Simulation summary

tetragonal InHfSc2C (space group #123) by DFT (PBEsol) → average volume per atom 18.0 Å³/atom
trigonal Al2CuPt3 (space group #156) by rMS-RPBEl → average volume per atom 14.6 Å³/atom
cubic W4NbSc (space group #216) by DFT (PBEsol) → average volume per atom 17.5 Å³/atom
zinc-blende AlAs (space group F-43m), +0.75% biaxial strain in the (001) plane by GFN1-xTB (tight binding) → average volume per atom 21.8 Å³/atom [experiment: unstrained AlAs (F-43m): volume 22.67 Å³/atom (diffraction)]
Cu2CdGeSTe3 (space group Cm) by SevenNet-0 (machine-learned potential) → average volume per atom 27.1 Å³/atom
trigonal TiHf2S4Se2 (space group #156) by SevenNet-l3i5+D3(BJ) (machine-learned potential) → average volume per atom 21.4 Å³/atom
Ni5Pb (space group R32) by DFT (PBEsol) → average volume per atom 12.2 Å³/atom
orthorhombic CdAg2GeS2Se2 (space group #42) by AM05 → average volume per atom 24.3 Å³/atom